cubic La6Ga2NO in Fm-3m, #225, neutral lanthanum monovacancy (V_La), 30-atom supercell, referenced to the pure elements
functional: PET-MAD-S 1.6 (machine-learned potential)
defect formation energy: 0.23 eV

tetragonal Rb2AgCuBr4Cl2 in I4/mmm, #139, oxygen incorporated on the chlorine sublattice (O_Cl), 1 out of 8
functional: DFT (PBEsol)
lattice constant a: 7.328 Å
lattice constant c: 10.05 Å
mean distance from the doped site to its 2 nearest neighbours: 1.908 Å
change in volume per atom: -1.149 %

CaIrO3-type magnesium metagermanate, phosphorus incorporated on the germanium sublattice (P_Ge), 1 out of 6
functional: HSE06 hybrid DFT
calculated widest gap near the Fermi level: 4.042 eV
calculated gap between filled and empty levels: 0.000 eV
experiment: undoped MgGeO3 (Pbca): optical gap = 5.68 eV (polycrystal, 295 K, diffuse reflectance)

T-yttrium niobate, (101) surface, 4.7 Å thin film
functional: HSE12s
remark: doubtful: it includes the strain energy of another functional's geometry
surface energy: 1.11 J/m2